Calculated properties

According to SevenNet-0 (machine-learned potential), the (001) surface plane of SrAu3Sn3 [#59] (film thickness 9.5 Å) has a surface energy of 0.32 J/m2.
At the r2SCAN level, Ta2W3 [#166] shows a lattice constant a of 4.526 Å and a lattice constant c of 14.05 Å.
At the HSE06 level, a (10-10)-oriented film of Na3Sr3Sb2Bi (thickness: approx. 14 Å, indexing: ordered cell, substitution: Eu for outermost Sr) shows a largest spin moment on one atom of 6.997 μB.
According to HISS, Zr6C2N [#136] has a calculated band gap of 0.00 eV.
At the PBEsol level, Co6Ga5Al [Cmmm] shows a density of states within about 0.4 eV of the Fermi level of 0.592 states/eV per atom.
At the PBEsol level, the (110) surface of HgSnBi2 [Fm-3m] (10.8 Å film) shows a surface energy of 0.32 J/m2.
According to rVV10, ZrS2Br2 [#2] (remark: without LO-TO splitting) has a highest zone-center phonon of 517 cm-1.
According to r2SCAN, rhodium substituting for germanium in rutile germanium dioxide [#136] (1 in every 8 substituted) has a substitution energy of 3.07 eV.
According to HSE06, tin substituting for gallium (site 1 of 5) in Ga5Al2As5Sb2 [#1] (1 in every 10 substituted) (remark: doubtful: it includes the strain energy of another functional's geometry) has a substitution energy of 1.66 eV.
According to PBEsol, RuCo6 [#148] has a lowest optical phonon at the zone centre (negative if imaginary) of 159.3 cm⁻¹.
At the PBEsol level, a (10-11)-oriented film of Fe3AlGe (slab thickness of about 8 Å, surface indexed in the ordered cell) shows a magnetic moment of 0.96 μB/atom.
At the optB88-vdW level, the (100) surface plane of IrIn5 [#140] (film thickness 7.1 Å) (remark: doubtful: it includes the strain energy of another functional's geometry) shows a surface energy of 0.66 J/m2.
According to HSE06, the (110) surface of Ti2TaBi [P4/mmm] (4.9 Å film) has a work function of 4.19 eV.
According to r2SCAN, the (100) surface plane of EuTiO3Cl [#12] (film thickness 9.3 Å) has an electron affinity of 5.79 eV.
According to r2SCAN, the (100) surface plane of eta-AuSn4 [#68] (film thickness 6.6 Å) has a mean distance to the nearest neighbour of 2.701 Å, a distance between the film's outermost nuclei of 4.529 Å and a shortest distance between two atoms of 2.690 Å.
According to PET-OMAD-S (machine-learned potential), Cu2AlGaS4 [#5] has a volume of 18.2 Å³/atom.
According to r²SCANh, In2Ga5As2Sb5 [#44] has a calculated widest gap near the Fermi level of 0.338 eV and a calculated gap between filled and empty levels of 0.338 eV.
At the HSE06+D3 level, BSF [#11] shows a calculated widest gap near the Fermi level of 4.128 eV and a calculated gap between filled and empty levels of 4.128 eV.
At the PBEsol level, neutral zirconium on the vanadium site in VZrCN [#166] (32-atom host supercell) shows a density of states within about 0.4 eV of the Fermi level of 0.396 states/eV per atom.
At the r²SCAN+rVV10 level, a neutral F vacancy in BaPbF6 [R-3m] (24-atom cell, from the pure elements) shows a formation energy of 3.27 eV.
According to optB88-vdW, the (100) surface of SrAu2Ag2 [I4/mmm] (6.2 Å film) (remark: doubtful) has a density of states within about 0.2 eV of the Fermi level of 0.361 states/eV per atom.
According to r2SCAN, Al substituting for Au in TiAu4 [I4/m] (25% Al) has a lattice constant c of 4.560 Å, a mean distance from the doped site to its 12 nearest neighbours of 2.907 Å and a change in volume per atom of -1.636 %.
According to r2SCAN, the (110) surface of Pd2AgGa [P4/mmm] (8.2 Å film) (remark: doubtful) has a density of states within about 0.2 eV of the Fermi level of 0.294 states/eV per atom.
At the PBEsol level, Li2SiS3 [#36] shows a lattice constant a of 11.58 Å, a lattice constant b of 6.745 Å, a lattice constant c of 5.910 Å, a density of 1.987 g/cm³, a mean distance to the nearest neighbour of 2.205 Å and a mean distance from S to its nearest neighbour of 2.115 Å. In the lab, it shows a = 11.664, b = 6.735, c = 5.926 Å (300 K, powder X-ray diffraction, on the paper's own axes) and a density of 1.97 g/cm³ (equilibrium orthorhombic, calculated from lattice parameters).